We ran HSE06 hybrid DFT on Rb2AgRhH6 in P-3m1, #164 ((0001)-plane biaxial strain: -4.5%, cell clamped out of plane) and found that its computed band gap is 3.4 eV.
We ran PBEsol+U on cubic Cs2NaFeCl6 and found that its computed band gap is 1.9 eV. Experiment gives it a band gap of 2.07 eV.
When Ca5Pd in P-62m is calculated with optB88-vdW, the computed band gap is 0.0 eV.
When CrAu5 in Cmmm, #65 ((001) biaxial strain, ε = -2.25%) is calculated with HSEsol, the computed band gap is 0.0 eV.
We ran HSE06+D3(BJ) on Sb4Se4BrCl3 in P3m1 (-3.6% uniaxial strain along [1-100]) and found that its computed band gap is 1.5 eV.
When In4Se3S in R3m, #160 ((0001) biaxial strain, ε = -1%) is calculated with DD-r2SCANH, the computed band gap is 1.8 eV.
We ran HSE06 hybrid DFT on MgZn2In2O6 in R3m, #160 ((11-20) biaxial strain, ε = -2%) and found that its computed band gap is 2.5 eV.
We ran DFT (PBEsol) on ZrSn3S7Se in R3m, #160 (lattice parameters set to TiSn3S7Se values) and found that its computed band gap is 0.3 eV.
When LaRuCoAs2 in I-4m2, #119 (lattice parameters set to SrRuCoAs2 values) is calculated with HSE06 hybrid DFT, the computed band gap is 0.0 eV.
We ran GAM on Cu2CaGeTe4 in I-42m (-0.8% biaxial strain in the (100) plane) and found that its computed band gap is 0.6 eV.
We ran CAM-B3LYP on CdZn2O3 in P31m, #157 and found that its computed band gap is 4.8 eV.
We ran DFT (PBEsol) on CsCdTlCl6 in P312 (-1.5% biaxial strain in the (0001) plane) and found that its computed band gap is 2.5 eV.
When CsPH2 in Imm2, #44 is calculated with rSCAN, the computed band gap is 2.2 eV.
When RaPbSe2 in R-3m, #166 is calculated with vdW-DF-cx, the computed band gap is 1.4 eV.
We ran HSE06 hybrid DFT on Ge2Si3 in Cm, #8 and found that its computed band gap is 1.0 eV.
We ran HSE06 hybrid DFT on MgLaScIn in Imm2 and found that its computed band gap is 0.0 eV.
When Sn2SiS3Se3 in P3m1, #156 (lattice parameters set to Sn2GeS3Se3 values) is calculated with HSE06+D3(BJ), the computed band gap is 1.3 eV.
We ran DFT (PBEsol) on NbSi4GeC4 in Cm, #8 and found that its computed band gap is 0.0 eV.
We ran LDA (VWN) on CuNi2AuN in P4/mmm, #123 and found that its computed band gap is 0.0 eV.
When Ba2CaO3 in Immm, #71 is calculated with DFT (PBEsol), the computed band gap is 1.9 eV.
We ran DFT (PBEsol) on BaAuGe in P-6m2 and found that its computed band gap is 0.0 eV.
We ran HSE06 hybrid DFT on Pd2Si in R-3m, #166 and found that its computed band gap is 0.0 eV. As measured, Pd2Si (P-62m) has a band gap of 0 eV (a metal, no gap).
We ran HISS on SrMgAl4 in P6/mmm, #191 (+2% [11-20] uniaxial strain, lateral dimensions fixed) and found that its computed band gap is 0.0 eV.
We ran HISS on Sn4S7Se in Cm, #8 and found that its computed band gap is 2.0 eV.
When Sn5S2Te3 in Cm, #8 is calculated with vdW-DF2 (remark: doubtful: it relaxed to a cell whose proportions differ from the given one's by over 8%), the computed band gap is 0.7 eV.
When ZrSSe in P3m1, #156 ((0001) biaxial strain, ε = +3%) is calculated with HSE12s, the computed band gap is 1.5 eV. Experimentally, unstrained ZrSSe (alloy, P-3m1) has a band gap of 1.32 eV (optical absorption).
We ran AM05 on Ag4SrPbO4 in C2, #5 and found that its computed band gap is 1.7 eV.
We ran rVV10 on CdGe2I6 in C2/m, #12 and found that its computed band gap is 1.8 eV.
When BiSBr in P63mc is calculated with r2SCAN+rVV10, the computed band gap is 1.9 eV. Experiment gives BiSBr (Pnma) a band gap of 1.95 eV (experimental value quoted from Springer Materials).
We ran PBE0+SOC on Fr6H2Br3Cl in Cm, #8 and found that its computed band gap is 4.2 eV.
When Ga4NP2Sb in P3m1, #156 (under uniaxial strain of +2% in the [1-100] direction) is calculated with r2SCAN+rVV10, the computed band gap is 0.0 eV.
When PbGeSi4 in Cm, #8 is calculated with r2SCAN meta-GGA, the computed band gap is 0.2 eV.